Formula; Symmetry; Case; measured; Functional; Remark; Result
zircon-type ZrSiO4; -; H in an interstitial position adjacent to H in an interstitial position; -; HSE; -; "binding energy (H_i^+1 + H_i^+1 → (H_i–H_i)^+2, > 0 is attractive) -0.22 eV; binding energy (H_i^-1 + H_i^+1 → (H_i–H_i)^0, > 0 is attractive) 1.51 eV; binding energy (H_i^-1 + H_i^-1 → (H_i–H_i)^-2, > 0 is attractive) -0.23 eV"
AgMg2GaTe4; I-42m, no. 121; H in an interstitial position, in the growth limit that most favours this defect; -; r2SCAN+rVV10 with HSE06 band edges; -; "defect formation energy ΔH_D,q (q = +1, E_F = E_V) 0.81 eV; defect formation energy ΔH_D,q (q = -1, E_F = E_V) 2.95 eV"
calcite-type AlBO3(10-14); -; terminated by O over AlBO, from the bulk band edges; -; HSE; -; CBM depth below vacuum 1.25 eV
NbWMo2B4; Amm2; (102) surface, ending in Mo over 2 B and W and, on the other side, ending in Nb over 2 B; -; r²SCAN; -; "averaged surface energy E_surf 3.33 J m⁻²; average of the principal surface stresses (mean of both faces, tension positive) 3.6 N/m"
Lu2Si2O7; C2/m; -; optical gap = 7.15 eV (10 K, exciton peak in synchrotron VUV luminescence excitation); r²SCAN; -; calculated VBM–CBM gap 5.31 eV
α-Hf; -; Mo in dilute solid solution; -; r²SCAN; it replaces Hf; "solution energy E_sol (elemental solute reference) 1.21 eV; dissolution energy at saturation 1.46 eV; solute misfit volume -7.6 Å³ per solute atom; impurity moment μ_imp 0.7 Bohr magnetons"
chalcopyrite AgInS2; -; neutral vacant Ag site, in the silver-rich limit; -; r²SCAN; -; E_f (unrelaxed) 1.29 eV
HfZrO4; Pc, no. 7; Al on the Zr site adjacent to Ti on the Hf site, ordered mixed crystal; -; r²SCAN; -; "(-1/0) thermodynamic transition level above the valence band edge 0.31 eV; (-2/-1) thermodynamic transition level above the valence band edge 3.53 eV; (-3/-2) thermodynamic transition level above the valence band edge 4.32 eV"
Se2S; C2, no. 5; P on the S site; -; r2SCAN+rVV10 with HSE06 band edges; -; "number of unpaired electrons (q = 0) 1; number of unpaired electrons (q = -1) 0.00"
AgZn2AlSe4(101); I-42m, no. 121; terminated by half a plane of Ag over Se, from the bulk band edges; -; r²SCAN; -; CBM depth below vacuum 4.18 eV
Ca2N; P-3m1, no. 164; -; -; r2SCAN+rVV10; -; "layer thickness between outermost atomic planes 2.50 Å; relaxation strain of the exfoliated layer 0.4 %; interlayer spacing in the crystal 6.43 Å; nearest atom-pair distance across the interlayer gap 4.45 Å"
BaTi5O11; P21/c; neutral Ba vacancy, Ba-rich; -; r²SCAN; -; total magnetic moment change ΔM 0.0 Bohr magnetons